Calculated properties

hexagonal ZrHfN2 (space group P-6m2, no. 187), (11-20) surface plane, 7.9 Å thick film / GGA-PBE / work function: 3.85 eV
RhGe, (100) film, about 9 Å thick, with Sb for the outermost Ge / WC / work function: 4.51 eV
orthorhombic Al3Cu2Ir (space group Cmmm, no. 65), (0 1 0) surface plane, 12.5 Å thick film / optB88-vdW / work function: 4.75 eV
rhombohedral ZrHfCO (space group R3m, no. 160), (11-20) surface plane, 8.1 Å thick film / GGA-PBEsol / work function: 3.34 eV
dhcp aluminium, (0001) surface plane, 11.7 Å thick film / GGA-PBEsol / work function: 3.97 eV; vs observed: Al (phase not stated): work function = 4.2 eV (value at 0 K)
AlZnPd, (110) film, ~8 Å thick / optB86b-vdW / work function: 4.21 eV
monoclinic PdPtSi2 (space group P2_1/m, no. 11), (0 1 0) surface plane, 7.1 Å thick film / GGA-PBE / work function: 4.78 eV
trigonal V2N3 (space group P-3m1, no. 164), (10-10) surface plane, 7.2 Å thick film / r²SCAN / work function: 3.75 eV
tetragonal Al4CuPt (space group I422, no. 97), (1 0 0) surface plane, 6.1 Å thick film / GGA-PBE / work function: 4.35 eV
NbW2 (space group P-3m1), (10-10) surface, 11.7 Å film / GGA-PBEsol / work function: 4.28 eV
orthorhombic MoWSi4 (space group Cmmm, no. 65), (0 1 0) surface plane, 11.7 Å thick film / GGA-PBEsol / work function: 4.49 eV
orthorhombic Cu2Pt (space group Immm, no. 71), (1 1 0) surface plane, 10.9 Å thick film / GGA-PBE / work function: 5.12 eV
cubic strontium boride (space group Pm-3m, no. 221), (1 1 0) surface plane, 5.9 Å thick film / PBEsol+D3 (remark: doubtful) / work function: 4.83 eV; vs observed: SrB6 (Pm-3m): work function = 2.67 eV (thermionic emitter)
tetragonal Mo3Nb2 (space group I4/mmm, no. 139), (1 1 0) surface plane, 6.7 Å thick film / r²SCAN / work function: 4.60 eV
cubic SnFe3 (space group Fm-3m, no. 225), (1 1 0) surface plane, 6.3 Å thick film / GGA-PBEsol / work function: 4.60 eV
MnP-type palladium monosilicide (space group Pnma, no. 62), (1 0 0) surface plane, 5.6 Å thick film / GGA-PBE / work function: 4.91 eV
MnP-type NiSi (space group Pnma), (100) surface, 7.6 Å film / GGA-PBEsol / work function: 4.86 eV; vs observed: NiSi (Pnma): work function = 4.84 eV
orthorhombic MoWO4 (space group Cmmm, no. 65), (1 0 0) surface plane, 7.0 Å thick film / GGA-PBEsol / work function: 5.59 eV
tetragonal AlZnMn2 (space group P4/mmm, no. 123), (1 1 0) surface plane, 7.7 Å thick film / GGA-PBEsol / work function: 4.42 eV
trigonal CrTi2N3 (space group P-3m1, no. 164), (10-10) surface plane, 7.7 Å thick film / GGA-PBEsol / work function: 3.70 eV
trigonal V2ZrN3 (space group P-3m1, no. 164), (10-10) surface plane, 10.4 Å thick film / GGA-PBE / work function: 4.37 eV
tetragonal Rh2SrGe2 (space group I4/mmm, no. 139), (1 0 1) surface plane, 7.9 Å thick film / r²SCAN / work function: 4.35 eV
CsCl-type AgSc, (1 1 0) surface plane, 9.7 Å thick film / PW91 / work function: 3.14 eV
rock-salt LuBi (space group Fm-3m), (001) surface, 15.6 Å film / revPBE+D3(BJ) / work function: 3.85 eV
NiAs-type VP (space group P63/mmc), (11-20) surface, 11.0 Å film / LDA / work function: 4.76 eV
Ag2Cu3Al5 (space group C2/m), (010) surface, 4.1 Å film / GGA-PBEsol / work function: 4.52 eV
monoclinic Pt2GeSi (space group P2_1/m, no. 11), (0 1 0) surface plane, 3.7 Å thick film / GGA-PBE / work function: 4.86 eV
orthorhombic Al4WTi (space group Amm2, no. 38), (0 1 0) surface plane, 3.8 Å thick film / GGA-PBEsol / work function: 4.36 eV
copper, (3 1 1) surface plane, 10.7 Å thick film / r²SCAN / work function: 4.47 eV; vs observed: work function = 4.42 eV ((311) face)
cubic yttrium dodecaboride (space group Fm-3m, no. 225), (0 0 1) surface plane, 11.2 Å thick film / GGA-PBE / work function: 5.25 eV; vs observed: YB12 (Fm-3m): work function = 4.59 eV (298 K)
delta′-dititanium nitride, (0 0 1) surface plane, 11.1 Å thick film / GGA-PBE / work function: 3.53 eV
anti-NiAs-type niobium(III) nitride, (10-10) surface plane, 10.3 Å thick film / LDA / work function: 3.96 eV; vs observed: NbN (phase not stated): work function = 3.92 eV